Simulation summary

PbHg5S4Se2 [No. 156] | DFT (PBEsol) | cell volume per atom: 28.0 Å^3/atom
NbAs [I41md] | SevenNet-l3i5 (machine-learned potential) | cell volume per atom: 17.9 Å^3/atom [measured: volume = 17.39 Å³/atom (diffraction)]
Cu2CoSnS4 [No. 42], ε_[010] = -3%, uniaxial | MS2 | cell volume per atom: 19.1 Å^3/atom [measured: unstrained Cu2CoSnS4 (I-42m): volume = 19.63 Å³/atom (diffraction)]
Fe4Co2PdNi [No. 99], ε_[110] = +1%, uniaxial | DFT (PBEsol) | cell volume per atom: 11.6 Å^3/atom
ordered Cd0.8Zn0.2S [No. 160], (0001) biaxial strain, ε = +2.4% | Stillinger-Weber (force field) | cell volume per atom: 24.5 Å^3/atom
ZnO [No. 160] | DFT (r2SCAN) | cell volume per atom: 11.9 Å^3/atom [measured: ZnO (P63mc): volume = 11.90 Å³/atom (293 K, diffraction)]
ScSbS [P4/nmm], +3% uniaxial strain along [001] | DFT (r2SCAN) | cell volume per atom: 22.3 Å^3/atom
CoNiV2Sb4 [No. 164], (0001) biaxial strain, ε = -0.75% | PET-OMAD-S (machine-learned potential) | cell volume per atom: 17.6 Å^3/atom
Sc2Ni6B [No. 225] | SevenNet-0 (machine-learned potential) | cell volume per atom: 12.0 Å^3/atom
Cu3PO4 [P-43m] | DFT (PBEsol) | cell volume per atom: 11.0 Å^3/atom
O [No. 136], at p = 6 GPa | HSE06+D3 | cell volume per atom: 12.7 Å^3/atom
C3H5NS2 [No. 2], at p = 3 GPa | r2SCAN+D3(BJ) | cell volume per atom: 9.5 Å^3/atom [measured: C3H5NS2 (P-1) at ambient pressure: volume = 11.34 Å³/atom (120 K, diffraction)]
Mo2Re2S5TeSe2 [No. 6], ε_[100] = +0.5%, uniaxial | rVV10 | cell volume per atom: 20.1 Å^3/atom
Al4B2As5Sb [No. 156] | DFT (PBEsol) | cell volume per atom: 20.7 Å^3/atom
Zr8W [No. 139], (001) biaxial strain, ε = -0.5% | DFT (r2SCAN) | cell volume per atom: 22.1 Å^3/atom
CO2 [No. 167] | HSE06+D3 | cell volume per atom: 15.1 Å^3/atom [measured: CO2 (Pa-3): volume = 14.82 Å³/atom (150 K, diffraction)]